Calculated properties

[HSE06@PBE] WMoO6, two-dimensional crystal, +2.4% uniaxial strain along a shortest lattice vector: calculated minimum vertical band gap = 3.576 eV
[r²SCAN] titanium dioxide [Pnma]: calculated bandgap = 3.38 eV; vs experiment: TiO2 (anatase, I41/amd): band gap 3.2 eV
[PET-MAD-S 1.6 (machine-learned potential)] Al3GaO6 [R-3], +2% biaxial strain in the (0001) plane: strain energy = 11.54 meV atom⁻¹, average in-plane stress (tensile positive) = 10.21 GPa
[r²SCAN] PbSiCSn [R3m], at 3 GPa: electronic DOS in a window of about ±0.2 eV centered on the Fermi energy = 0.288 states/eV per atom
[r²SCAN] Sc2GeSnO7 [Cm] (remark: doubtful): hole effective mass mh* harmonically averaged over directions = 2.263 m_0
[PBEsol] Cd2SeSO8 [Amm2], on the lattice of Cu2SeSO8: mean distance to the closest neighbouring atom = 1.661 angstrom, average nearest-neighbor distance at the 6-coordinate Cd site = 2.195 angstrom
[HSE06@PBE] GaP [R-3m], -2.4% biaxial strain in the (10-10) plane, other dimensions held: calculated bandgap = 1.42 eV; vs experiment: unstrained GaP (phase not stated): band gap 2.24 eV (indirect, fundamental absorption edge)
[MACE-MPA-0 (machine-learned potential)] Rb4VS4 [P-43m]: frequency of the lowest Γ-point optical mode (negative values denote imaginary frequencies) = 20.89 cm^-1
[PBEsol] HfVO4 [P-4m2], at 3 GPa: magnetic moment = 0.17 μ_B/atom
[PBE] HfMoN2 [P-3m1], +2% biaxial strain in the (11-20) plane, other dimensions held: mean distance to the closest neighbouring atom = 2.260 angstrom, shortest Hf–neighbor distance in the first coordination shell = 2.293 angstrom, distance from Hf to its farthest first-shell neighbor = 2.299 angstrom
[r²SCAN] Al2AsSb [P3m1], -3% biaxial strain in the (0001) plane: a-axis lattice constant = 4.053 angstrom, lattice parameter c = 20.98 angstrom, calculated density = 4.183 g/cm3, mean distance to the closest neighbouring atom = 2.502 angstrom, shortest Sb–neighbor distance in the first coordination shell = 2.572 angstrom, distance from Sb to its farthest first-shell neighbor = 2.661 angstrom
[rev-vdW-DF2] Li2HCl [R-3m], +1% uniaxial strain along [1-100]: cell volume per atom = 13.2 Å³ per atom